DFT results

1. SrNiF<sub>4</sub>, (010)-oriented film, thickness t ≈ 7 Å (ordered-cell indices): DFT (r2SCAN) (remark: not the ground state) electron affinity (EA) 3.74 eV
2. RhAsP (P21/c), (100) surface, 10.9 Å film: SCAN+rVV10 electron affinity (EA) 5.20 eV
3. InGaAlP<sub>3</sub> (110) (Cmc2<sub>1</sub>, No. 36), thickness t = 7.7 Å: DFT (PBEsol) electron affinity (EA) 3.80 eV
4. monoclinic ruthenium tetraphosphide (010), thickness t = 11.6 Å: r2SCAN+rVV10 electron affinity (EA) 4.95 eV
5. yttrium scandate (10-11) (R-3, No. 148), thickness t = 9.1 Å: DFT (r2SCAN) electron affinity (EA) 1.17 eV
6. MgZn4O5 (Immm), (010) surface, 8.5 Å film: hybrid DFT (HSE06) electron affinity (EA) 3.00 eV; vs experimental value: Zn0.8Mg0.2O (P63mc): electron affinity 3.7 eV (film, UPS and UV-vis Tauc gap)
7. CdHgS<sub>2</sub> (010) (Pmc2<sub>1</sub>, No. 26), thickness t = 14.3 Å: r2SCAN+rVV10 electron affinity (EA) 5.00 eV
8. Sr<sub>2</sub>OTe (100) (Cmcm, No. 63), thickness t = 10.6 Å: DFT (r2SCAN) electron affinity (EA) 1.91 eV
9. Ge<sub>2</sub>SeTe (Pmc2<sub>1</sub>, No. 26), 2D sheet, 3-layer stack: DFT-LDA (remark: doubtful: the cells may differ in a second way, such as a distortion that only some of them made, so their differences needn't come from the stated change) electron affinity (EA) 3.85 eV
10. Mo3S2Se4, neutral Se vacancy (site 1 of 4) in a sheet, 27-atom cell: r2SCAN+D3(BJ)-ATM (remark: doubtful) electron affinity (EA) 4.45 eV
11. GeI2 (P63mc), sheet, 1 layer: rVV10 electron affinity (EA) 3.95 eV
12. ScBi<sub>2</sub>S<sub>4</sub>Cl (010) (C2/m, No. 12), thickness t = 7.8 Å: vdW-DF-cx electron affinity (EA) 4.51 eV
13. scandium(III) telluride (10-10) (R-3, No. 148), thickness t = 8.1 Å: vdW-DF3-opt1 electron affinity (EA) 4.75 eV
14. Mg2TaN3 (C2/m), (010) surface, 9.2 Å film: hybrid DFT (HSE06) electron affinity (EA) 3.59 eV
15. Ba<sub>2</sub>SrIn<sub>2</sub>As<sub>4</sub> (010) (C2/m, No. 12), thickness t = 4.3 Å: hybrid DFT (HSE06) electron affinity (EA) 2.50 eV
16. SrCaI<sub>4</sub> (P2/m, No. 10), 2D sheet, 1L: PBEsol+D3 electron affinity (EA) 2.86 eV
17. Sc<sub>6</sub>TeO<sub>12</sub> (11-20) (R-3, No. 148), thickness t = 9.2 Å: N12-SX electron affinity (EA) 1.52 eV
18. TlPS<sub>3</sub> (110) (Immm, No. 71), thickness t = 5.1 Å: optB88-vdW electron affinity (EA) 3.94 eV
19. HgZn<sub>2</sub>S<sub>3</sub> (110) (P2<sub>1</sub>, No. 4), thickness t = 3.8 Å: DFT (PBEsol) electron affinity (EA) 3.69 eV
20. Cd<sub>2</sub>HgSeTe<sub>2</sub> (010) (Cmc2<sub>1</sub>, No. 36), thickness t = 7.8 Å: hybrid DFT (HSE06) electron affinity (EA) 3.94 eV
21. KTlSe3 (Cmc21), (110) surface, 18.0 Å film: HISS+SOC electron affinity (EA) 3.73 eV
22. AlB2PAs2 (Imm2), (100) surface, 3.5 Å film: DFT-LDA electron affinity (EA) 4.18 eV
23. PtSSe (P-3m1, No. 164), 2D sheet, 2-layer stack: rVV10 (remark: doubtful) electron affinity (EA) 5.54 eV
24. Mg2CdZn2S5 (I-4m2), (100) surface, 7.8 Å film: HSEsol electron affinity (EA) 3.42 eV
25. CsScS2 (R3m), (11-20) surface, 17.2 Å film: DFT (r2SCAN) electron affinity (EA) 1.83 eV
26. scheelite-type sodium perrhenate (101), thickness t = 9.8 Å: SCAN electron affinity (EA) 3.36 eV
27. Y2CBr2 (R-3m), sheet, 1 layer: HSE06+D3 electron affinity (EA) 4.55 eV
28. BeZn<sub>3</sub>S<sub>2</sub>Se<sub>2</sub> (11-20) (R3m, No. 160), thickness t = 7.6 Å: HSE03 electron affinity (EA) 3.16 eV
29. Al<sub>5</sub>PSb<sub>4</sub> (11-20) (R3m, No. 160), thickness t = 8.5 Å: N12 electron affinity (EA) 3.83 eV
30. BaPtTe (P63/mmc), (11-20) surface, 9.2 Å film: hybrid DFT (HSE06) electron affinity (EA) 2.94 eV
31. magnesium telluride (010) (Pmmn, No. 59), thickness t = 14.0 Å: DFT (r2SCAN) electron affinity (EA) 2.95 eV
32. Ga<sub>3</sub>Al<sub>2</sub>P<sub>4</sub>Sb (010) (Imm2, No. 44), thickness t = 4.0 Å: r2SCAN+rVV10 electron affinity (EA) 3.64 eV